Computed values

Crystal, Symmetry, Case, Theory, Calculated band gap [eV], experimental value
MgAu₂PbSn₂ intermetallic, "R3m, #160", "(112̄0) surface, 9.2 Å film", DFT-PBEsol, 0.00, -
thallium arsenic selenide, "R3m, #160", -, GW (G0W0@PBE), 1.23, band gap 1.3 eV
NaCl, -, "(110) film, about 8 Å thick, with Li for the outermost Na", DFT-PBE, 4.54, -
VMoW2O10, Cm, -, SCAN, 0.00, -
lithium lanthanum titanium oxide LiLaTiO₄, "P4/nmm, #129", "(100) surface, 9.4 Å film", HSE06+D3(BJ)-ATM, 3.82, -
indium gallium nitride InGaN₂, "Pmc2₁, #26", "(010) surface, 5.9 Å film", HSE06@PBE, 1.73, "In0.5Ga0.5N (alloy, wurtzite, P63mc): band gap 1.75 eV (film, 295 K, optical absorption)"
magnesium tantalum niobium oxide MgTaNbO₆, "P4₂nm, #102", -, HSE06@PBE, 4.33, -
yttrium scandium nitride YScN₂, -, "(110)-cut slab, about 10 Å thick ({100} on the underlying cubic axes), with In for the outermost Y", DFT-HSE06, 1.01, -
monoclinic gallium telluride, -, -, PBE+D3(BJ), 0.78, band gap 1.66 eV (298 K)
rock salt lutetium monoselenide (110) surface, "Fm3̄m, #225", 11.9 Å film, PBE+D4, 0.00, -
IrGa₃ intermetallic, "P4₂/mnm, #136", "(100) surface, 13.0 Å film", DFT-PBEsol, 0.00, -
indium lead telluride InPb₄Te₅, "I4/mmm, #139", "(110) surface, 6.4 Å film", DFT-r2SCAN, 0.00, -
epsilon-Fe₃Ge (0001) surface, -, 8.3 Å film, DFT-PBEsol, 0.00, -
Ni₂Ga₃ intermetallic, "P3̄m1, #164", "(0001) surface, 4.9 Å film", DFT-PBEsol, 0.00, -
tungsten molybdenum oxide WMoO₆, "Pmc2₁, #26", -, HSE06@PBE, 3.04, -
indium gallium sulfide InGaS₃, "Cm, #8", "(010) surface, 7.7 Å film", HSE06@PBE, 2.94, bulk InGaS3 (P61): band gap 2.73 eV (imaging spectroscopic ellipsometry)
tetragonal silver gallium sulfide (110) surface, -, 8.2 Å film, HSE06@PBE, 2.66, bulk AgGaS2 (I-42d): band gap 2.62 eV (298 K)
HfPtSSe3, Pm, "sheet, 2 layers", HSEsol, 0.97, -
wurtzite indium nitride, -, -, DFT-HSE06, 0.60, band gap 0.7 eV (approximate)
Al5P2As2Sb, Imm2, "(010) surface, 8.1 Å film", DFT-HSE06, 1.34, -
LiNO₂, "Imm2, #44", -, GW (G0W0@PBE), 5.55, -
indium gallium sulfide InGaS₂, "R3m, #160", "ultrathin sheet, 2 layers", PBE0@PBE, 2.94, -
In2SeS, R3m, -, DFT (LDA), 0.23, -
GeSiP₂ (010) surface, "Cm, #8", 5.2 Å film, DFT (LDA), 0.00, -